First-principles data

With DFT-r2SCAN, we obtain for stannite-type Cu₂ZnGeS₄ a BTE-calculated LTC along the a axis at 300 K using r2SCAN of 9.61 W/(m K), a b-axis κl at T = 300 K obtained by solving the BTE with the r²SCAN functional of 9.61 W/(m K), a lattice thermal conductivity along the c axis at 300 K (BTE, r2SCAN) of 8.39 W/(m K), a cutoff MFP giving half of the total lattice thermal conductivity at 300 K by the BTE with the r2SCAN meta-GGA of 168.4 nm, an average LTC at 300 K excluding isotope scattering, from r2SCAN Boltzmann transport calculations of 9.31 W/(m K) and a 4-phonon to total scattering rate ratio for heat-carrying modes (phonon BTE, r2SCAN, 300 K) of 15.0 %. With DFT-PBEsol, we obtain for Mg₂HfB₆ [#65] a resistivity of a square wire of width 8 nm at 300 K of 19.0 μΩ-cm. Calculations on BaBe₈As₂P₄ [#71] with r2SCAN+rVV10 yield a cutoff MFP giving half of the total lattice thermal conductivity at 300 K by the BTE with the r2SCAN meta-GGA of 19.9 nm and a 4-phonon to total scattering rate ratio for heat-carrying modes (phonon BTE, r2SCAN, 300 K) of 7.0 %. With DFT-r2SCAN, we obtain for NaCa₂Zn₄N₄F [#11] a density of 4.85 g/cm3, a ΔE vs. competing phases of 42 meV/atom and an E_coh of 3.50 eV atom⁻¹. With DFT-HSE06, we obtain for Rb₃Ca₂VMo₂O₁₂ [#15] an a-axis lattice thermal conductivity at 300 K (BTE, HSE06) of 0.91 W/(m K), a lattice thermal conductivity along the b axis at 300 K from the Boltzmann transport equation with HSE06 of 0.69 W/(m K), a lattice thermal conductivity along the c axis at 300 K (BTE, HSE06) of 0.86 W/(m K), a κ-weighted median phonon MFP (HSE06, BTE, 300 K) of 5.3 nm, a direction-averaged LTC in the isotopically pure limit at 300 K (phonon BTE at the HSE06 level) of 0.86 W/(m K) and a Γ_4ph/Γ_total of heat-carrying modes (300 K, BTE, HSE06) of 26.7 %. Calculations on GeO₂ [#164] with r2SCAN+U yield an atomic volume of 11.4 Å3/atom. When GeO2 (P42/mnm) is measured, the volume is 9.21 Å³/atom (diffraction). Calculations on GaAl₇N₈ [#8] with Boltzmann equation in r2SCAN yield a r2SCAN Boltzmann-transport lattice thermal conductivity anisotropy (highest/lowest direction) at 300 K of 1.18, a lattice thermal conductivity along the least conductive direction at 300 K (r2SCAN) of 125 W/(m K), a mean ratio of phonon line width to phonon frequency at 300 K (DFT-BTE, r2SCAN) of 0.20 % and an average lattice thermal conductivity at 300 K from the Boltzmann transport equation with r2SCAN of 139.12 W/(m K). Calculations on CoZn₃ [#194] with DFT-r2SCAN yield an atomic volume of 12.8 Å3/atom. Calculations on MoRuP2 [P63/mmc] with DFT-r2SCAN yield a density of 7.54 g/cm3, a ΔE vs. competing phases of 95 meV/atom, an E_coh of 5.25 eV atom⁻¹ and a density of states at the Fermi level of 0.40 per eV per atom. With DFT-r2SCAN, we obtain for full-Heusler Co₂MnAl an atomic volume of 11.3 Å3/atom. With DFT-r2SCAN, we obtain for NaSr₂Ta₃O₉ [#165] a minimum plasma energy over polarizations of 3.85 eV, a median-to-maximum ratio of the plasma frequencies along the three principal axes of 1, a solar-weighted absorptance of a planar surface of 38 %, a daylight transmittance at a film thickness of 10 nm of 97 %, a −ε1/ε2 at 633 nm of 3.10 and a reflectance R at λ = 633 nm of 73 %. Calculations on the (100) surface of NaLiCa₄Sb₂O₂ [#123] with r2SCAN+rVV10 yield an ionisation energy of 2.31 eV. With Boltzmann equation in r2SCAN+rVV10, we obtain for Cs3K2SnP3 [P21/c] (temperature: 300) an average lattice thermal conductivity at 300 K from the Boltzmann transport equation with r2SCAN of 0.45 W/(m K), a lattice thermal conductivity along the least conductive direction at 300 K (BTE, r2SCAN) of 0.42 W/(m K), a r2SCAN Boltzmann-transport lattice thermal conductivity anisotropy (highest/lowest direction) at 300 K of 1.16, a mode-averaged phonon linewidth normalized by frequency at 300 K in r2SCAN with van der Waals corrections of 3.4 % and a coherence fraction κC/(κP + κC) at 300 K in vdW-corrected r2SCAN of 30 %. With DFT-r2SCAN, we obtain for Be₄HfN₄ [#87] a vertical energy gap from the conduction band edge to the next band up of 3.34 eV, a smallest energy separation to the next band among states near the valence band maximum of 0.00 eV, a hole effective mass in the lightest direction of 0.89 m_0, a hole effective mass in the heaviest direction of 1.29 m_0, a magnitude of the exchange splitting of the valence band edge of 0.00 eV and an energy separation to the next band at the valence band maximum of 0.00 eV. With rev-vdW-DF2, we obtain for HfSe₄ [#11] a density of 6.40 g/cm3 and a ΔE vs. competing phases of 28 meV/atom. Calculations on the (0001) surface of Sc2B2S [P-6m2] with DFT-r2SCAN yield a vacuum work function of 5.20 eV.